Computed values

DFT (r2SCAN) predicts that the (110) surface plane of orthorhombic AsCaNaO₄ [Pnma, No. 62] (terminated by 2 O, with AsO beneath, from the bulk band edges) has a CBM depth below vacuum of 3.0 eV. hybrid DFT (HSE06) predicts that the (120) surface of Cu2HgSiS4 [Pmn21] (ending in Si over CuS, from the bulk band edges) has a CBM depth below vacuum of 4.4 eV. r2SCAN+rVV10 gives the (001) surface plane of tetragonal AgHg₂InS₄ [I4̄2m, No. 121] (terminated by a half layer of Hg, with 2 S beneath, from the bulk band edges) a CBM depth below vacuum of 5.3 eV. hybrid DFT (HSE06) predicts that the (110) surface plane of monoclinic BiO₆SbV [C2/c, No. 15] (Bi₂O₄-terminated, with VSb beneath, from the bulk band edges) has a CBM depth below vacuum of 3.5 eV. DFT (r2SCAN) gives the (100) surface plane of monoclinic silver indium diphosphate (AgInP₂O₇) [P2₁/c, No. 14] (O-terminated, with O and P beneath, from the bulk band edges) a CBM depth below vacuum of 4.2 eV. hybrid DFT (HSE06) predicts that the (111) surface of Ru2CrGe [Fm-3m] (ending in half a plane of Ru over Ge, from the bulk band edges) has a CBM depth below vacuum of 3.7 eV. DFT (r2SCAN) gives the (103) surface plane of tetragonal La₂Mn₂O₃Se₂ [I4/mmm, No. 139] (Se-terminated, with O beneath, from the bulk band edges) a CBM depth below vacuum of 2.8 eV. hybrid DFT (HSE06) gives the (101̄0) surface plane of wurtzite gallium nitride [P6₃mc, No. 186] (GaN-terminated, with GaN beneath, from the bulk band edges) a CBM depth below vacuum of 3.2 eV. As measured, it has an electron affinity of 4.06 eV ((10-10) face, scanning tunnelling spectroscopy in vacuum). hybrid DFT (HSE06) gives the (010) surface plane of dittmarite-type KMgPO₄·H₂O (K-terminated, with O beneath, from the bulk band edges) a CBM depth below vacuum of -0.9 eV. DFT (r2SCAN) predicts that the (110) surface plane of tetragonal Cu₂GaInSe₄ [I4̄, No. 82] (Se-terminated, with CuGa beneath, from the bulk band edges) has a CBM depth below vacuum of 4.8 eV. DFT (r2SCAN) predicts that the (101̄) surface plane of alpha-lanthanum metaborate (terminated by 2 O, with B beneath, from the bulk band edges) has a CBM depth below vacuum of 1.4 eV. DFT (r2SCAN) gives the (10-1) surface of Lu6Ge4O17 [P2/c] (ending in O over Ge and Lu, from the bulk band edges) a CBM depth below vacuum of 2.9 eV. hybrid DFT (HSE06) gives the (0001) surface plane of trigonal Mo₂S₄Se₂W [P3m1, No. 156] (S-terminated, with W, S and S beneath, from the bulk band edges) a CBM depth below vacuum of 4.5 eV. hybrid DFT (HSE06) predicts that the (112̄0) surface plane of hexagonal BO₉Tb₃W [P6₃, No. 173] (Tb-terminated, with TbO₂ beneath, from the bulk band edges) (remark: 4f levels left out) has a CBM depth below vacuum of 1.6 eV. hybrid DFT (HSE06) gives the (100) surface plane of anticotunnite lithium oxide (Li-terminated, with Li and 2 O beneath, from the bulk band edges) a CBM depth below vacuum of -3.0 eV. hybrid DFT (HSE06) gives the (001) surface plane of monoclinic Cu₂NiO₅Si [C2/m, No. 12] (O-terminated, with 2 Cu beneath, from the bulk band edges) a CBM depth below vacuum of 3.2 eV. r2SCAN+rVV10 predicts that the (201̄) surface plane of monoclinic CsCu₂Sc₃Te₆ [C2/m, No. 12] (terminated by a half layer of Cs, with Te beneath, from the bulk band edges) has a CBM depth below vacuum of 3.2 eV. hybrid DFT (HSE06) gives the (001) surface plane of tetragonal lithium calcium germanate (Li₂CaGeO₄) [I4̄2m, No. 121] (terminated by a half layer of Li, with 2 O beneath, from the bulk band edges) a CBM depth below vacuum of 0.0 eV. DFT (r2SCAN) predicts that the (010) surface of Cu2SiSe3 [Cc] (ending in CuSiSe2 over CuSe, from the bulk band edges) has a CBM depth below vacuum of 4.3 eV. hybrid DFT (HSE06) gives the (100) surface plane of monoclinic iridium diphosphide (IrP₂) [P2₁/c, No. 14] (P-terminated, with Ir beneath, from the bulk band edges) a CBM depth below vacuum of 4.4 eV. r2SCAN+rVV10 gives the (101̄) surface plane of monoclinic Ba₅CaTe₆ [C2/m, No. 12] (Te-terminated, with Ba₅CaTe₄ beneath, from the bulk band edges) a CBM depth below vacuum of 2.7 eV. hybrid DFT (HSE06) predicts that the (103) surface plane of tetragonal Cu₂MgS₄Si [I4̄2m, No. 121] (S-terminated, with Si beneath, from the bulk band edges) has a CBM depth below vacuum of 3.2 eV. r2SCAN+rVV10 gives the (101) surface plane of tetragonal Cl₄K₂Mg [I4/mmm, No. 139] (terminated by a half layer of Cl, with K beneath, from the bulk band edges) a CBM depth below vacuum of 1.2 eV. r2SCAN+U gives the (101̄0) surface plane of trigonal BaF₆Mn₂ [P3̄1m, No. 162] (terminated by 2 F, with Mn beneath, from the bulk band edges) a CBM depth below vacuum of 2.2 eV.